Cu2C5NH12Br3 (P-1): calculated and measured properties

### Volume
| source | value | notes |
|---|---|---|
| r²SCAN+rVV10 | 11.16 Å³/atom | calculated |
| experiment | 11.74 Å³/atom | 173 K, diffraction |